Computed values

Crystal, Symmetry, Functional, Remark, Result, experiment
titanium sulfide (Ti₃S), I4̄, the RPA on formation and cohesion (on r2SCAN's orbitals), from hcp Ti, formation energy from exact exchange plus RPA correlation (EXX+RPA) -0.84 eV atom⁻¹, -
NbP, I41md, the RPA on formation and cohesion (on r2SCAN's orbitals), -, formation energy from exact exchange plus RPA correlation (EXX+RPA) -1.08 eV atom⁻¹; E_coh (RPA) 6.23 eV atom⁻¹, -
rocksalt titanium nitride, -, the RPA on formation and cohesion (on r2SCAN's orbitals), from hcp Ti, formation energy from exact exchange plus RPA correlation (EXX+RPA) -1.76 eV atom⁻¹, "formation enthalpy = -337.9 kJ/mol (B1, 298.15 K)"
calcium palladium arsenide (CaPd₂As), Pnma, the RPA on formation and cohesion (on r2SCAN's orbitals), from grey As, formation energy from exact exchange plus RPA correlation (EXX+RPA) -0.835 eV atom⁻¹, -
α-boron suboxide, -, the RPA on formation and cohesion (on r2SCAN's orbitals), -, formation energy from exact exchange plus RPA correlation (EXX+RPA) -0.75 eV atom⁻¹; E_coh (RPA) 5.90 eV atom⁻¹, -
hafnium titanium germanide (Hf₂Ti₃Ge₄), P2₁/c, the RPA on formation and cohesion (on r2SCAN's orbitals), from hcp Ti, formation energy from exact exchange plus RPA correlation (EXX+RPA) -0.76 eV atom⁻¹, -
hexagonal GaMnNi, -, the RPA on formation and cohesion (on r2SCAN's orbitals), from α-Mn, formation energy from exact exchange plus RPA correlation (EXX+RPA) -0.35 eV atom⁻¹, -
LaPd₂Ga₃ intermetallic, P6/mmm, the RPA on formation and cohesion (on r2SCAN's orbitals), -, formation energy from exact exchange plus RPA correlation (EXX+RPA) -0.806 eV atom⁻¹, -
monoclinic strontium aluminate, -, the RPA on formation and cohesion (on r2SCAN's orbitals), -, formation energy from exact exchange plus RPA correlation (EXX+RPA) -3.39 eV atom⁻¹; E_coh (RPA) 5.93 eV atom⁻¹, "formation enthalpy = -2325 kJ/mol (298 K, Barin's thermochemical tables)"
CoZn intermetallic, P4/mmm, the RPA on formation and cohesion (on r2SCAN's orbitals), from ferromagnetic hcp Co, formation energy from exact exchange plus RPA correlation (EXX+RPA) 0.036 eV atom⁻¹, -
ordered Hf₀.₂₅Ti₀.₇₅, P6₃/mmc, the RPA on formation and cohesion (on r2SCAN's orbitals), from hcp Ti, formation energy from exact exchange plus RPA correlation (EXX+RPA) 0.01 eV atom⁻¹, -
hafnium zirconium nitride (HfZr₃N), Pmn2₁, the RPA on formation and cohesion (on r2SCAN's orbitals), from hcp Zr, formation energy from exact exchange plus RPA correlation (EXX+RPA) -0.766 eV atom⁻¹, -
S₄N₂ (tetrasulfur dinitride), P4₂nm, the RPA on formation and cohesion (on r2SCAN's orbitals), -, formation energy from exact exchange plus RPA correlation (EXX+RPA) 0.55 eV atom⁻¹; E_coh (RPA) 2.87 eV atom⁻¹, -
hexagonal potassium antimonide, -, the RPA on formation and cohesion (on r2SCAN's orbitals), -, formation energy from exact exchange plus RPA correlation (EXX+RPA) -0.518 eV atom⁻¹, "formation enthalpy = -180 kJ/mol (298 K, thermochemical tables)"
Zr3Tc2Zn, P4/mmm, the RPA on formation and cohesion (on r2SCAN's orbitals), from hcp Zr, formation energy from exact exchange plus RPA correlation (EXX+RPA) -0.38 eV atom⁻¹, -
Hf₃O₈Si, I4̄2m, the RPA on formation and cohesion (on r2SCAN's orbitals), -, formation energy from exact exchange plus RPA correlation (EXX+RPA) -3.56 eV atom⁻¹; E_coh (RPA) 7.16 eV atom⁻¹, -
CaTeO₄ (calcium tellurate), Pbcn, the RPA on formation and cohesion (on r2SCAN's orbitals), -, formation energy from exact exchange plus RPA correlation (EXX+RPA) -2.01 eV atom⁻¹; E_coh (RPA) 4.28 eV atom⁻¹, -
AlCNSi, Pmm2, the RPA on formation and cohesion (on r2SCAN's orbitals), -, formation energy from exact exchange plus RPA correlation (EXX+RPA) -0.79 eV atom⁻¹; E_coh (RPA) 5.68 eV atom⁻¹, -
titanium zinc oxide (Ti₃ZnO), Cmcm, the RPA on formation and cohesion (on r2SCAN's orbitals), from hcp Ti, formation energy from exact exchange plus RPA correlation (EXX+RPA) -1.24 eV atom⁻¹, -
Mg₃V₂O₈ (magnesium orthovanadate), Cmce, the RPA on formation and cohesion (on r2SCAN's orbitals), -, formation energy from exact exchange plus RPA correlation (EXX+RPA) -2.751 eV atom⁻¹, -
CSi₂V₄, Pbam, the RPA on formation and cohesion (on r2SCAN's orbitals), -, formation energy from exact exchange plus RPA correlation (EXX+RPA) -0.52 eV atom⁻¹, -
Co₂C (dicobalt carbide), Pnnm, the RPA on formation and cohesion (on r2SCAN's orbitals), from ferromagnetic hcp Co, formation energy from exact exchange plus RPA correlation (EXX+RPA) 0.22 eV atom⁻¹, formation enthalpy = 16.8 kJ/mol (298 K)
silver magnesium tin sulfide (Ag₂MgSnS₄), P4̄2m, the RPA on formation and cohesion (on r2SCAN's orbitals), from white Sn, formation energy from exact exchange plus RPA correlation (EXX+RPA) -0.67 eV atom⁻¹, -
magnesium cobalt oxide (MgCo₃O₆), C2/m, the RPA on formation and cohesion (on r2SCAN's orbitals), from ferromagnetic hcp Co, formation energy from exact exchange plus RPA correlation (EXX+RPA) -1.49 eV atom⁻¹, -
Co3Zn5, Cmmm, the RPA on formation and cohesion (on r2SCAN's orbitals), from ferromagnetic hcp Co, formation energy from exact exchange plus RPA correlation (EXX+RPA) 0.12 eV atom⁻¹, -
calcium titanium arsenide (CaTiAs₂), R3̄m, the RPA on formation and cohesion (on r2SCAN's orbitals), from hcp Ti and grey As, formation energy from exact exchange plus RPA correlation (EXX+RPA) -1.04 eV atom⁻¹, -
Ti3AlC2, P63/mmc, the RPA on formation and cohesion (on r2SCAN's orbitals), from hcp Ti, formation energy from exact exchange plus RPA correlation (EXX+RPA) -0.82 eV atom⁻¹, -
titanium hydride (Ti₄H₉), I4/mmm, the RPA on formation and cohesion (on r2SCAN's orbitals), from hcp Ti, formation energy from exact exchange plus RPA correlation (EXX+RPA) -0.36 eV atom⁻¹, -
MgTe (magnesium telluride), F4̄3m, the RPA on formation and cohesion (on r2SCAN's orbitals), -, formation energy from exact exchange plus RPA correlation (EXX+RPA) -1.10 eV atom⁻¹; E_coh (RPA) 2.90 eV atom⁻¹, "MgTe (phase not stated): cohesive energy = 132 kcal/mol (four-coordinate structure); MgTe (wurtzite (B4), P63mc): formation enthalpy = -208 kJ/mol (298 K)"
Ti₂Ni₂Be₁₅ intermetallic, R3̄m, the RPA on formation and cohesion (on r2SCAN's orbitals), from hcp Ti, formation energy from exact exchange plus RPA correlation (EXX+RPA) -0.24 eV atom⁻¹, -
SrPdSb, Pnma, the RPA on formation and cohesion (on r2SCAN's orbitals), -, formation energy from exact exchange plus RPA correlation (EXX+RPA) -0.96 eV atom⁻¹; E_coh (RPA) 3.58 eV atom⁻¹, -
BSi₃V₅, P6₃/mcm, the RPA on formation and cohesion (on r2SCAN's orbitals), -, formation energy from exact exchange plus RPA correlation (EXX+RPA) -0.61 eV atom⁻¹, -